## FePt2Ni (P4/mmm)
TM results
net spin moment: 1.2 μ_B/atom

## AlNiPt2 (P4/mmm)
LAK results
net spin moment: 0.2 μ_B/atom

## CoSnCl5F (P1), at 0.5 GPa
hybrid DFT (HSE06) results
net spin moment: 0.4 μ_B/atom

## RuNO2F6 (Cmmm), at 6 GPa
HSE06+D3(BJ) results
net spin moment: 0.3 μ_B/atom

## Ti2V3S4Se6 (P3m1), in the unit cell of Ti2Sn3S4Se6
DFT (LDA) results
net spin moment: 0.2 μ_B/atom

## D019 Fe3Sn, +1% uniaxial deformation along [1-100]
r2SCAN+rVV10 results
net spin moment: 2.0 μ_B/atom
measured: unstrained Fe3Sn (P63/mmc): saturation moment per atom = 1.7 μB (single crystal, 2 K, SQUID magnetometry)

## CoBa2I6 (C2/m)
SCAN+rVV10 results
net spin moment: 0.3 μ_B/atom

## Fe3Zn (P4/mmm)
DFT (LDA) results
net spin moment: 1.8 μ_B/atom

## Ni4N (Pm-3m), +1.2% biaxial strain in the (001) plane
optB88-vdW+SOC results
net spin moment: 0.3 μ_B/atom

## BaIr2Co (R3m)
WC results
net spin moment: 0.5 μ_B/atom

## CrPd4Au (Pmmm)
AM05 results
net spin moment: 0.5 μ_B/atom

## YMn2Ga2C (P4/mmm), -1% uniaxial strain along [100]
hybrid DFT (HSE06) results
net spin moment: 1.0 μ_B/atom

## full-Heusler ScCo2Sn, at 10 GPa
optB88-vdW+SOC results
net spin moment: 0.3 μ_B/atom
measured: ScCo2Sn (Fm-3m) at ambient pressure: saturation moment per atom = 0.255 μB (at 4.2 or 5 K)

## NbCr2Si (Ama2), in the unit cell of Ta2NbSi
MS-PBEl results
remark: doubtful
net spin moment: 0.3 μ_B/atom

## L12 MnNi3 (Pm-3m), under uniaxial strain of +2% in the [001] direction, other dimensions fixed
DFT (PBEsol) results
net spin moment: 1.2 μ_B/atom
measured: unstrained Ni0.75Mn0.25 (Pm-3m): saturation moment per atom = 1.02 μB (atomically ordered)

## dysprosium aluminate (R-3c)
PBEsol+SOC results
net spin moment: 1.0 μ_B/atom